First-principles data

Crystal	Space group	System	experiment	Method	Remark	Result
W7Nb	No. 115	[100] axis strained uniaxially by +1.6%	-	GFN1-xTB (tight binding)	-	cell volume per atom 17.6 Å³ per atom
ordered Mg0.5Zn0.5O	No. 160	biaxially strained by +1% in the (0001) plane	-	DFT (PBE)	-	strain energy per atom 1.705 meV per atom; mean biaxial stress (tension positive) 2.401 GPa
YHf2Ta	Pmm2	-	-	PET-OMat-S (machine-learned potential)	-	cell volume per atom 23.0 Å³ per atom
ordered In0.5Ga0.5S0.5Se0.5	No. 160	-	-	LDA (VWN)	-	CBM effective mass 0.10 m_e
ZrTiVN3	No. 156	-	-	r2SCAN meta-GGA	-	D(E) averaged from about 0.2 eV below to about 0.2 eV above E_F 0.499 states/eV per atom
Ge5C3	No. 215	[001] axis strained uniaxially by +2%	-	DFT (PBE)	-	lowest Γ-point phonon frequency excluding acoustic modes (imaginary reported as negative) 135.7 1/cm
LiBO2	P21/c	-2.25% uniaxial strain along [001], other dimensions held	-	DFT (PBEsol)	-	static dielectric constant 5.3
CSi11	No. 21	-	-	PET-OMat-S (machine-learned potential)	-	enthalpy of formation 0.51 eV atom⁻¹
γ-MgH2	Pbcn	-1% biaxial strain in the (001) plane	unstrained MgH2 (P42/mnm): refractive index 1.96 (at 589 nm, greatest principal value)	DFT (PBE)	-	lowest Γ-point phonon frequency excluding acoustic modes (imaginary reported as negative) 181.8 1/cm; mean high-frequency relative permittivity 4.031; long-wavelength index of refraction (isotropic average) 2.008
Sn2GeSiO8	Cmmm	+1.2% uniaxial strain along [001]	-	DFT (PBEsol)	-	cell volume per atom 10.4 Å³ per atom
Ge4SSeTe2	Pm	-	-	optB88-vdW	-	CBM effective mass 0.35 m_e
ordered WVS2.5Te1.5	No. 8	biaxially strained by -1.2% in the (100) plane	-	r2SCAN+D3(BJ)	-	first-shell Te bond distance (max.) 2.730 Å; perpendicular strain ε_⊥ along the (100) normal 0.718 %
Na2YAuF6	No. 225	-	-	PBEsol+SOC	doubtful	hole effective mass m_h* harmonically averaged over directions 2.608 m_e
ordered PbZr0.5Ti0.5O3	No. 25	-	-	DFT (PBEsol)	doubtful: the cell's symmetry or starting geometry may have kept it from a lower structure	CBM effective mass 1.02 m_e
GeZrCSn	Pmm2	-	-	DFT (PBEsol)	-	D(E) averaged from about 0.2 eV below to about 0.2 eV above E_F 0.461 states/eV per atom; mean magnitude of the group velocity on the Fermi surface 4.582 10⁵ m/s
Li3SrGaTe4	No. 215	-	-	DFT (PBE)	-	lattice constant a 6.611 Å; density ρ 3.957 g/cm^3; mean NN distance 2.802 Å
ordered In0.5Ga0.5Se	No. 160	-	-	DFT-LDA	without LO-TO splitting	highest optical phonon frequency at Γ 271 1/cm
B2NSb	No. 156	-	-	DFT (PBEsol)	-	cell volume per atom 11.8 Å³ per atom
D022 TaAl3	I4/mmm	-	-	DFT-LDA	-	C13 60.11 GPa; C33 305.4 GPa; C44 115.8 GPa; ν (Hill average) 0.184; longitudinal sound speed in the polycrystalline material 6.474 km/s; transverse sound velocity v_t of the polycrystalline aggregate 4.027 km/s
Tl2Cd2CuO6	I4/mmm	-	-	r2SCAN meta-GGA	-	calculated band-gap energy 0.00 eV
Sb2S3	R-3m	-	-	PBE+D3(BJ)	-	C33 40.77 GPa; C44 23.73 GPa
MoSSe	-	nanosheet, +1% equibiaxial in-plane strain	-	CHGNet 0.3.0 (machine-learned potential)	-	lowest Γ-point phonon frequency excluding acoustic modes (imaginary reported as negative) 150.5 1/cm
MnFe4Co3	No. 6	[001] axis strained uniaxially by -1.5%	-	r2SCAN meta-GGA	-	D(E) averaged from about 0.2 eV below to about 0.2 eV above E_F 0.401 states/eV per atom; spin polarization near the Fermi level -27.24 %; highest spin magnetic moment among all atomic sites 3.061 μ_B
HgZn5S4Se2	No. 8	-	-	Stillinger-Weber (force field)	-	bulk modulus K 80 GPa
bismoclite (BiOCl)	-	[001] axis strained uniaxially by -2%	unstrained BiOCl (P4/nmm): smallest direct gap 3.5 eV (298 K, optical absorption)	HSE06@PBE	-	calculated minimum vertical band gap 3.963 eV
Ti8CN7	Cmmm	+3% biaxial strain in the (001) plane	-	r2SCAN meta-GGA	-	cell volume per atom 10.1 Å³ per atom
ordered InP0.5As0.5	No. 115	biaxially strained by +2.25% in the (001) plane	-	DFT (PBEsol)	-	strain energy per atom 5.875 meV per atom; mean biaxial stress (tension positive) 1.663 GPa
MnTiO3	R3c	at 2 GPa	MnTiO3 (R-3) at ambient pressure: volume 10.89 Å³/atom (diffraction)	DFT (PBEsol)	-	cell volume per atom 10.3 Å³ per atom
ZrSi2C3	No. 156	-	-	PET-MAD-S 1.6 (machine-learned potential)	-	shear modulus (VRH average) 63.74 GPa; Hill Young's modulus E_H 170.4 GPa; C11 344.8 GPa; C12 77.71 GPa; C13 84.43 GPa; C33 388.7 GPa
ordered Mg0.25Cd0.5Zn0.25Se	No. 44	-	-	r2SCAN meta-GGA	-	hole effective mass m_h* harmonically averaged over directions 0.330 m_e; total energy with respect to the Amm2-ordered phase 6.346 meV per atom
ordered Na0.5Li0.5TaO3	No. 146	biaxially strained by -1% in the (10-10) plane	-	DFT (PBE)	doubtful	CBM effective mass 0.91 m_e
ordered In0.25Ga0.5Sc0.25N	No. 156	[0001] axis strained uniaxially by -0.5%	-	DFT (PBEsol)	-	strain energy per atom 0.214 meV per atom; uniaxial stress (tension positive) -1.090 GPa